First-principles data

1. matlockite-type lead fluoroiodide: r2SCAN+rVV10 density ρ 7.43 g/cm3, formation energy with respect to competing phases -18 meV atom⁻¹, energy of cohesion 3.50 eV/atom
2. trigonal Na3Gd3Se2S4 (P-3m1): DFT (PBE) formation energy from the elements -1.80 eV/atom
3. trigonal TlC7F (P3): r2SCAN+rVV10 formation energy from the elements -0.39 eV/atom
4. K2NiF4-type Ba2ZrO4: derived from the RPA on formation and cohesion (on PBEsol's orbitals) ΔEf per O atom (RPA) -5.86 eV
5. tetragonal Sr2Cu2PdO4Cl2 (I4/mmm): r2SCAN+rVV10 density ρ 4.93 g/cm3, formation energy with respect to competing phases 80 meV atom⁻¹, energy of cohesion 4.54 eV/atom
6. tetragonal Mn-Ni-Be compound Mn3Ni5Be8 (I4/mmm): r2SCAN+rVV10 site magnetic moment (max.) 3.34 μB, magnetization 0.00 T, absolute spin polarisation at the Fermi level 0.0 %, energy by which FM order is favored over the best competing order -40 meV per magnetic atom
7. hexagonal molybdenum nickel phosphide (Mo2Ni3P) (P63/mmc): r2SCAN meta-GGA total magnetic moment per atom 0.21 μB per atom
8. triclinic AuTeBr7 (P-1): HSE06 hybrid DFT theoretical band gap Eg 1.84 eV
9. tetragonal potassium lithium europium hydride (KLi2Eu2H6) (I4/mmm): r2SCAN meta-GGA atomic volume 13.8 A^3/atom
10. tetragonal sodium silver tantalum telluride (NaAg2TaTe4) (P-42m): HSE06 hybrid DFT theoretical band gap Eg 1.65 eV
11. Cr2UWO8 (P2): r2SCAN meta-GGA (remark: the magnetic order is undecided) site magnetic moment (max.) 2.43 μB, magnetization 0.69 T, energy by which FM order is favored over the best competing order 1 meV per magnetic atom
12. ZrO2 (I4/m): HSE06 hybrid DFT theoretical minimum vertical gap between the valence and conduction bands 5.89 eV [measured: ZrO2 (monoclinic, P21/c): smallest direct gap 5.3 eV (electron energy loss spectroscopy)]
13. Ti9Be8Si4Te3 (P-62m): r2SCAN meta-GGA density ρ 4.79 g/cm3, formation energy with respect to competing phases 77 meV atom⁻¹, energy of cohesion 4.61 eV/atom, DOS at the Fermi level 0.57 per eV per atom
14. orthorhombic lutetium yttrium aluminum oxide (LuYAl2O6) (Pmc21): DFT (PBE) density ρ 6.65 g/cm3, formation energy with respect to competing phases 28 meV atom⁻¹, energy of cohesion 6.67 eV/atom
15. orthorhombic Li-Ca-Al-Sn compound LiCa2AlSn2 (Pmc21): DFT (PBE) atomic volume 25.1 A^3/atom
16. tetragonal yttrium osmium phosphide (YOs2P2) (I4/mmm): r2SCAN meta-GGA density ρ 11.16 g/cm3, formation energy with respect to competing phases 85 meV atom⁻¹, energy of cohesion 6.27 eV/atom, DOS at the Fermi level 0.32 per eV per atom
17. orthorhombic K2PdBr3F (Amm2): DD-r2SCANH with spin-orbit coupling difference between the lowest direct and fundamental band gaps (E_dir − Eg) in DD-r2SCANH 0.00 eV
18. orthorhombic sodium copper iron oxide (Na3CuFeO4) (C2221): r2SCAN meta-GGA total magnetic moment per atom 0.44 μB per atom
19. Aurivillius-phase barium bismuth tantalate (I4/mmm): DD-r2SCANH with spin-orbit coupling difference between the lowest direct and fundamental band gaps (E_dir − Eg) in DD-r2SCANH 0.27 eV
20. monoclinic cobalt iron titanium sulfide (Co2FeTiS4) (Cm): r2SCAN meta-GGA atomic volume 19.6 A^3/atom
21. cubic strontium copper tin oxide (SrCu3Sn4O12) (Im-3): r2SCAN meta-GGA formation energy from the elements -1.67 eV/atom
22. rhombohedral Mg2GeTeBr4 (R-3m): r2SCAN+rVV10 atomic volume 27.4 A^3/atom
23. cubic Nb-Au compound Nb3Au (Pm-3n), (100)-oriented surface: r2SCAN meta-GGA surface energy per unit area 2.34 J m⁻²
24. rhombohedral LuZrNS (R3m): DFT (PBE) atomic volume 15.6 A^3/atom
25. RbMnCl4 (R-3): r2SCAN meta-GGA density ρ 2.80 g/cm3, formation energy with respect to competing phases 26 meV atom⁻¹, energy of cohesion 3.22 eV/atom
26. RbCuMnSe2 (I-4m2): r2SCAN meta-GGA theoretical minimum vertical gap between the valence and conduction bands 1.96 eV
27. orthorhombic gallium iridium oxide (GaIrO4) (Cmmm): r2SCAN meta-GGA density ρ 8.69 g/cm3, formation energy with respect to competing phases 19 meV atom⁻¹, energy of cohesion 4.88 eV/atom, DOS at the Fermi level 0.02 per eV per atom
28. monoclinic Gd(OH)S (P21/m): r2SCAN+rVV10 formation energy from the elements -2.25 eV/atom
29. orthorhombic chromium tungsten oxide (CrWO4) (Immm): r2SCAN meta-GGA site magnetic moment (max.) 2.35 μB, magnetization 0.00 T, energy by which FM order is favored over the best competing order -41 meV per magnetic atom
30. cubic sodium hexafluorophosphate (NaPF6) (Fm-3m): PBE0 atomic volume 15.1 A^3/atom [measured: volume 13.79 Å³/atom (diffraction)]
31. orthorhombic triiron boride (Fe3B) (Cmcm): DFT (PBE) atomic volume 9.7 A^3/atom
32. Li4NiTeO6 (C2/m): r2SCAN meta-GGA formation energy from the elements -1.79 eV/atom